How well do first-principles methods describe alpha-Sr2Cu(BO3)2?

### Volume
| source | value | notes |
|---|---|---|
| r2SCAN+U | 12.35 Å³/atom | calculated |
| r²SCAN | 12.34 Å³/atom | calculated |
| expt. | 12.26 Å³/atom | diffraction |